{"compound": "Sn2Si3C4Ge", "space_group": "P3m1", "system": "-1.5% biaxial strain in the (0001) plane", "method": "rev-vdW-DF2", "density of states within about 0.2 eV of the Fermi level [states/eV per atom]": 0.149, "energy relative to the unstrained cell [meV/atom]": 7.589, "mean in-plane stress, positive in tension [GPa]": -5.596}
{"compound": "Ru3Pt", "space_group": "Pmm2", "method": "DFT-r2SCAN", "density of states within about 0.2 eV of the Fermi level [states/eV per atom]": 1.064, "mean Fermi velocity [10⁵ m/s]": 3.902}
{"compound": "bcc Co", "method": "DFT-PBEsol", "density of states within about 0.2 eV of the Fermi level [states/eV per atom]": 1.474, "mean Fermi velocity [10⁵ m/s]": 3.233, "spin polarisation near the Fermi level [%]": -79.92, "largest spin moment on one atom [μB]": 1.798, "expt.": "Co (Im-3m): ordered moment 1.7 μB (film, for Co)"}
{"compound": "PbGa", "space_group": "Pm-3m", "method": "optB86b-vdW", "density of states within about 0.2 eV of the Fermi level [states/eV per atom]": 0.467, "mean Fermi velocity [10⁵ m/s]": 13.51}
{"compound": "Ti4C3N", "space_group": "Pm-3m", "system": "-0.8% (001) biaxial strain", "method": "DFT-PBE", "density of states within about 0.2 eV of the Fermi level [states/eV per atom]": 0.217}
{"compound": "Hf2VSe6", "system": "nanosheet, under an in-plane biaxial strain of +1.2%", "method": "DFT-PBEsol", "remark": "doubtful", "density of states within about 0.2 eV of the Fermi level [states/eV per atom]": 0.627, "largest spin moment on one atom [μB]": 0.002, "energy relative to the unstrained cell [meV/atom]": 13.91, "spin polarisation near the Fermi level [%]": 84.43}
{"compound": "Ag4S3", "space_group": "R-3m", "method": "DFT-r2SCAN", "density of states within about 0.2 eV of the Fermi level [states/eV per atom]": 0.594}
{"compound": "AgIn", "space_group": "R-3m", "system": "(0001) biaxial strain, ε∥ = +3%, ε⊥ = 0", "method": "DFT-PBEsol", "density of states within about 0.2 eV of the Fermi level [states/eV per atom]": 0.365, "mean Fermi velocity [10⁵ m/s]": 11.72, "mean in-plane stress, positive in tension [GPa]": 3.783}